Calculated properties

| compound | space group | case | functional | remark | result | measured |
|---|---|---|---|---|---|---|
| Ba2WInO6 | Fm-3m | at the lattice parameters of Ba2WAlO6 | optPBE-vdW | - | density of states within about 0.2 eV of the Fermi level 0.741 states/eV per atom; shear modulus (Hill average) 102.6 GPa; Young's modulus (Hill average) 271.6 GPa; elastic constant C11 440.2 GPa; elastic constant C12 166.0 GPa; elastic constant C44 84.36 GPa | - |
| La3Pt2AuIn3 | P-62m | - | v2-sregTM | - | density of states within about 0.2 eV of the Fermi level 0.649 states/eV per atom | - |
| MnNi6Hg | P-6m2 | - | r2SCAN-L | - | density of states within about 0.2 eV of the Fermi level 0.856 states/eV per atom; spin polarisation near the Fermi level -54.77 %; largest spin moment on one atom 3.655 μB | - |
| NiRuCu3 | Imm2 | +2.25% [010]/[100] shear strain | HSE06 hybrid DFT | - | density of states within about 0.2 eV of the Fermi level 0.547 states/eV per atom; energy relative to the unstrained cell 1.946 meV/atom; shear stress 2.423 GPa | - |
| LiMg2La | Fm-3m | - | DFT (PBEsol) | - | density of states within about 0.2 eV of the Fermi level 0.615 states/eV per atom; mean Fermi velocity 3.368 10⁵ m/s | - |
| vanadium(III) oxide chloride (VOCl) | - | 2D sheet, +1.2% equibiaxial in-plane strain | DFT-LDA | - | density of states within about 0.2 eV of the Fermi level 0.853 states/eV per atom; spin polarisation near the Fermi level 98.61 %; largest spin moment on one atom 1.853 μB; energy relative to the unstrained cell 2.114 meV/atom; mean in-plane stress, positive in tension 1.709 N/m | - |
| Hf3Te2 | I4/mmm | -1.2% (001) biaxial strain | TASK | - | density of states within about 0.2 eV of the Fermi level 0.302 states/eV per atom | - |
| SrFe2Se6 | P-31m | - | rev-vdW-DF2 | - | density of states within about 0.2 eV of the Fermi level 0.789 states/eV per atom; spin polarisation near the Fermi level 7.29 %; largest spin moment on one atom 0.759 μB | - |
| Sc4CdCu2Zn | R-3m | - | r2SCAN+D3(BJ)-ATM | - | density of states within about 0.2 eV of the Fermi level 0.707 states/eV per atom | - |
| Pt5CuAl4 | P4/mmm | - | r2SCAN meta-GGA | - | density of states within about 0.2 eV of the Fermi level 0.259 states/eV per atom | - |
| PbHgSi2P4 | I-4 | - | HSE06 hybrid DFT | - | density of states within about 0.2 eV of the Fermi level 0.084 states/eV per atom | - |
| ZrNiAs | Cmcm | - | r2SCAN meta-GGA | - | density of states within about 0.2 eV of the Fermi level 0.720 states/eV per atom | - |
| Fe3As | Pm-3n | - | revTPSS | - | density of states within about 0.2 eV of the Fermi level 0.625 states/eV per atom; spin polarisation near the Fermi level -43.32 %; largest spin moment on one atom 2.411 μB; energy relative to the Pm-3m structure -36.55 meV/atom | - |
| full-Heusler MnCo2Si | - | -2.4% (001) biaxial strain | DFT-LDA | - | density of states within about 0.2 eV of the Fermi level 0.545 states/eV per atom; mean Fermi velocity 3.344 10⁵ m/s; spin polarisation near the Fermi level 10.61 %; largest spin moment on one atom 2.802 μB; energy relative to the unstrained cell 12.78 meV/atom; mean in-plane stress, positive in tension -6.712 GPa | unstrained MnCo2Si (Heusler, Fm-3m): ordered moment = 3.57 μB (for Mn) |
| In4N2PSb | R3m | - | rev-vdW-DF2 | - | density of states within about 0.2 eV of the Fermi level 0.206 states/eV per atom | - |
| inverse Heusler Fe2CoSi | - | - | SCAN | - | density of states within about 0.2 eV of the Fermi level 0.313 states/eV per atom; mean Fermi velocity 4.973 10⁵ m/s; spin polarisation near the Fermi level 71.35 %; largest spin moment on one atom 2.778 μB | - |
| TiZrVTe6 | Cm | - | r2SCAN meta-GGA | - | density of states within about 0.2 eV of the Fermi level 0.367 states/eV per atom; spin polarisation near the Fermi level 43.31 %; largest spin moment on one atom 1.897 μB | - |
| MoRu | R-3m | at the lattice parameters of MoAg | DFT-LDA | - | density of states within about 0.2 eV of the Fermi level 1.137 states/eV per atom; mean Fermi velocity 4.855 10⁵ m/s | - |
| BiTeSe3 | P21/m | at 2 GPa | DFT (PBEsol) | - | density of states within about 0.2 eV of the Fermi level 0.352 states/eV per atom | - |
| TiRh4Zn2Ge | P4/mmm | +1% biaxial strain in the (001) plane | HSE06 hybrid DFT | - | density of states within about 0.2 eV of the Fermi level 0.225 states/eV per atom; energy relative to the unstrained cell 2.582 meV/atom; mean in-plane stress, positive in tension 2.893 GPa | - |
| Ca2Cu2Zn | Immm | on the lattice of Ca2Ru2Zn | r2SCAN meta-GGA | - | density of states within about 0.2 eV of the Fermi level 0.580 states/eV per atom | - |
| NbNi2Ag3Al2 | P3m1 | - | DFT (PBEsol) | - | density of states within about 0.2 eV of the Fermi level 0.524 states/eV per atom | - |
| BiSbSTe2 | Imm2 | - | OFR2 | - | density of states within about 0.2 eV of the Fermi level 0.647 states/eV per atom | - |
| LaPd3B | Pm-3m | - | r2SCAN meta-GGA | - | density of states within about 0.2 eV of the Fermi level 0.794 states/eV per atom | - |
| TiBi2ScO6 | R3 | at the lattice parameters of TiBi2FeO6 | HSE06 hybrid DFT | doubtful: a missing or small moment may come from starting with too little spin, or none | density of states within about 0.2 eV of the Fermi level 0.192 states/eV per atom | - |
| L10 CoNi | - | relaxed from P4/mmm | MS1 | - | density of states within about 0.2 eV of the Fermi level 0.673 states/eV per atom; mean Fermi velocity 4.503 10⁵ m/s; spin polarisation near the Fermi level -57.37 %; largest spin moment on one atom 1.893 μB | CoNi (alloy, Fm-3m): ordered moment = 1.8 μB (for Co, neutron diffuse scattering) |
| ZrPd2RuSi4 | Pm | - | DFT (PBEsol) | - | density of states within about 0.2 eV of the Fermi level 0.445 states/eV per atom | - |
| Ir7Sn | Fm-3m | +2.4% uniaxial strain along [110] | HSE06 hybrid DFT | - | density of states within about 0.2 eV of the Fermi level 0.515 states/eV per atom | - |
| MgTaCo4Ga2 | P4/mmm | - | DFT (PBEsol) | - | density of states within about 0.2 eV of the Fermi level 0.620 states/eV per atom; spin polarisation near the Fermi level 47.58 %; largest spin moment on one atom 0.311 μB | - |
| Pt2AgIn4 | R-3m | - | BEEF-vdW | - | density of states within about 0.2 eV of the Fermi level 0.445 states/eV per atom | - |
| LuPd2Sb | Fm-3m | - | HSE06 hybrid DFT | - | density of states within about 0.2 eV of the Fermi level 0.165 states/eV per atom; mean Fermi velocity 6.520 10⁵ m/s | - |
| Rb2TlGaCl6 | P4/mmm | - | DFT (PBEsol) | - | density of states within about 0.2 eV of the Fermi level 0.182 states/eV per atom | - |